First-principles data

According to PET-OMat-S+D3(BJ) (machine-learned potential), CdPbSeTe (P3m1) (at 4.5 GPa) has a volume of 29.2 Å³/atom.
According to SevenNet-l3i5 (machine-learned potential), Hf2Rh (P-3m1) has an elastic constant C44 of 17.04 GPa, a Poisson's ratio (Hill average) of 0.444, a longitudinal speed of sound in a polycrystal of 3.017 km/s, a transverse speed of sound in a polycrystal of 0.962 km/s and an elastic Debye temperature of 122.2 K. Experiment gives Hf2Rh (Ti2Ni type, Fd-3m) a Debye temperature of 178 K (calorimetric, annealed 2 h at 1300 °C, low-temperature specific heat).
At the optB88-vdW level, Pb5C2Ge2Sn (R3m) shows a density of states within about 0.2 eV of the Fermi level of 0.472 states/eV per atom.
According to DFT-HSE06, NbNiSn (F-43m) (at 3 GPa) has a density of states within about 0.2 eV of the Fermi level of 0.721 states/eV per atom and a mean Fermi velocity of 3.608 10⁵ m/s.
At the DFT-r2SCAN level, Ti2Se (P6_3/mmc) (on the lattice of Ti2S) shows a theoretical band gap of 0.00 eV.
According to DFT-PBEsol, Sn5C4Si3 (P3m1) has a formation energy of 0.47 eV/atom.
According to WC, TaNbCo2Si2 (P-4m2) has a lowest optical phonon at the zone centre (negative if imaginary) of 149.6 cm⁻¹.
At the DFT-r2SCAN level, ScInN2 (I41/amd) (+1.5% biaxial strain in the (001) plane) shows a volume of 12.3 Å³/atom.
At the r2SCAN+SOC level, ZnV4GaC2 (P-6m2) (on the lattice of MgV4GaC2) shows a density of states within about 0.2 eV of the Fermi level of 0.541 states/eV per atom.
According to DFT-HSE06, MnCo2In3 (Cmmm) (remark: doubtful: the cell isn't fully relaxed) has a formation energy of -0.08 eV/atom.
According to DFT-PBEsol, WPd3 (P6_3/mmc) has a volume of 14.6 Å³/atom.
At the DFT-PBEsol level, Cu2AlGaSe2Te2 (C2) shows a longitudinal speed of sound in a polycrystal of 4.259 km/s, a transverse speed of sound in a polycrystal of 2.237 km/s and an elastic Debye temperature of 258.1 K.
According to rVV10, Ti2SSeTe2 (P3m1) (-1.2% biaxial strain in the (0001) plane) (remark: without LO-TO splitting) has a highest zone-center phonon frequency of 330 cm-1.
At the DFT-HSE06 level, CoCuPd8 (Cmmm) shows a net magnetic moment of 0.47 μB/atom.
At the DFT-PBEsol level, InAl3PSb3 (Pmm2) (remark: without LO-TO splitting) shows a highest zone-center phonon frequency of 364 cm-1.
At the DFT-PBEsol level, Ba2Ca2Ag4AsP3 (Cm) shows a transverse speed of sound in a polycrystal of 2.513 km/s and an elastic Debye temperature of 293.0 K.
According to r2SCAN+rVV10, B20 NiSi (P213) (-2.4% uniaxial strain along [111]) has a density of states within about 0.2 eV of the Fermi level of 0.303 states/eV per atom.
According to DFT (LDA), La2CoSn (R3m) (remark: doubtful: the average over energy may be far from the value at the Fermi level itself, and can even change the other way) has a density of states within about 0.2 eV of the Fermi level of 0.959 states/eV per atom.
According to DFT-r2SCAN, AgAlSe2 (silver aluminum selenide) (P3m1) has a volume of 21.4 Å³/atom. Measurements on AgAlSe2 (I-42d) find a volume of 23.83 Å³/atom (diffraction).
At the PET-OMat-S (machine-learned potential) level, MgZn2S3 (I-4m2) shows a mean lattice thermal conductivity at 300 K of 14.31 W/(m K), a lattice thermal conductivity across the c axis at 300 K of 15.67 W/(m K) and a mean lattice thermal conductivity at 300 K with a single isotope of each element of 14.81 W/(m K).
According to DFT-PBEsol, Au5AgGa (P4/mmm) (remark: doubtful) has a density of states within about 0.2 eV of the Fermi level of 0.351 states/eV per atom.
At the DFT-PBEsol level, zinc-blende InSb (F-43m) shows a volume of 34.6 Å³/atom. In experiments on it, the volume is 33.85 Å³/atom (diffraction).
According to DFT-r2SCAN, Y2ScRh3 (P4/mmm) has a resistivity from phonons at 300 K (in the basal plane) of 5.283 μΩ cm, a resistivity from phonons at 300 K (along c) of 4.990 μΩ cm, an electron-phonon coupling constant λ of 0.108 and an electrons' mean free path at 300 K of 29.34 nm.
At the r2SCAN+D4+SOC level, Mg2CdHg4S7 (R3m) (+1.5% biaxial strain in the (0001) plane) shows a volume of 24.9 Å³/atom.
At the LDA (VWN) level, Ag3Al (Pm-3m) (on the lattice of Ag3In) shows a theoretical band gap of 0.00 eV.
According to DFT-r2SCAN, CsAgAlF6 (C2) has a density of 3.804 g/cm³, a mean distance to the nearest neighbour of 1.974 Å, a lattice constant a of 5.651 Å, a lattice constant b of 9.327 Å, a lattice constant c of 6.324 Å and a β of the conventional cell of 91.19 °.
At the DFT-r2SCAN level, Ag2CdPbO4 (I-42m) shows a formation energy of -0.59 eV/atom.
According to PET-OMat-S (machine-learned potential), Ga4AlSb4As (Imm2) has a volume of 28.8 Å³/atom.
According to DFT (LDA), CsKCdO2 (C2/m) (remark: doubtful: it includes the strain energy of another functional's geometry) has a formation energy of -1.30 eV/atom.
At the DFT-PBEsol level, Pd5Pb7 (I4mm) (on the lattice of Pd5Sn7) (remark: without LO-TO splitting) shows a highest zone-center phonon frequency of 205 cm-1.
According to DFT-r2SCAN, Ta5Pd2 (I4/mmm) (+2.4% biaxial strain in the (001) plane) has a density of states within about 0.2 eV of the Fermi level of 0.867 states/eV per atom, an energy relative to the unstrained cell of 15.15 meV/atom and a mean in-plane stress, positive in tension of 5.431 GPa.
According to DFT-HSE06, Pb7ZnTe8 (Pmmm) has a formation energy of -0.42 eV/atom.